With MS-B86bl, we obtain for cubic Cr6PdGa (Pm-3) a formation energy per atom of 0.2 eV/atom. With MACE-MPA-0 (machine-learned potential), we obtain for Lu6TaO12 (R-3) an elastic stiffness constant C44 of 68.62 GPa, a Poisson's ratio (Hill) of 0.306, a longitudinal wave velocity of the polycrystalline aggregate of 5.068 km/s, a polycrystalline shear wave velocity of 2.680 km/s and a Debye temperature ΘD from the average sound velocity of 380.6 K. With hybrid DFT (HSE06), we obtain for orthorhombic AgAuIn4 (Amm2) (remark: doubtful: it includes the strain energy of another functional's geometry) an energy relative to the ordered P-6m2 structure of -2.561 meV per atom. Calculations on monoclinic AgYS2O8 (C2/m) with MACE-MPA-0 (machine-learned potential) (remark: doubtful: it relaxed to a cell whose proportions differ from the given one's by over 8%) yield a minimum optical phonon frequency ω_min at the Γ point (imaginary modes negative) of 30.44 cm^-1. Calculations on monoclinic TiV3Co4Ge4 (Pm) with MACE-MPA-0 (machine-learned potential) (remark: without LO-TO splitting) yield a highest optical phonon frequency at Γ of 302 cm^-1. With HSE03, we obtain for tetragonal CrRuPd6 (P4/mmm) (remark: doubtful) a V/N of 15 A^3/atom. With DFT (r2SCAN), we obtain for VAu (P4/mmm) a V/N of 15 A^3/atom. Calculations on orthorhombic Ag2CdSnS4 (Ama2) (at the lattice parameters of Ag2ZnSnS4) with evGW0@r2SCAN yield a theoretical Eg^dir of 0.976 eV. With mBEEF, we obtain for PtCu2 (P-3m1) a density of electronic states g(E) within roughly 0.2 eV on either side of the Fermi level of 0.331 states/eV per atom and an average band velocity magnitude at EF of 8.712 10⁵ m/s. With r2SCAN+D3(BJ), we obtain for triclinic C6H5ClN2 (P-1) a lattice parameter along the a axis of 6.341 Å, a cell parameter along the b axis of 7.323 Å, a cell length c of 8.124 Å, a mass per unit volume of 1.475 g/cm3 and a mean nearest-neighbour distance of 1.171 Å. When it is measured, a = 6.617, b = 7.655, c = 8.35 Å (single crystal, 123 K, single-crystal X-ray diffraction, on the paper's own axes). Calculations on tetragonal Ta4Pt5Pd (P4/mmm) (uniaxial [100] strain of +1.5%) with DFT (r2SCAN) (remark: doubtful) yield an E_strain of 3.375 meV per atom. With DFT (r2SCAN), we obtain for LaTaO4 (Cmc21) (+3% uniaxial strain along [100], other dimensions held) an E_strain of 14.14 meV per atom and a uniaxial stress (tension positive) of 10.96 GPa. Calculations on trigonal CdZn7S7Se (P3m1) with DFT (PBEsol) yield a formation energy per atom of -0.8 eV/atom. Calculations on Hf4Se7Te (P3m1) (-4.5% biaxial strain in the (0001) plane, other dimensions held) with r2SCAN+D3(BJ) yield a theoretical VBM–CBM gap of 0.0 eV. With DFT (PBEsol), we obtain for AuAg2Sb4 (C2/m) an average Sb-site bond length (first coordination sphere) of 2.999 Å. With EAM (force field), we obtain for monoclinic FePd2Ni (P2/m) (under 8 GPa pressure) a V/N of 13 A^3/atom.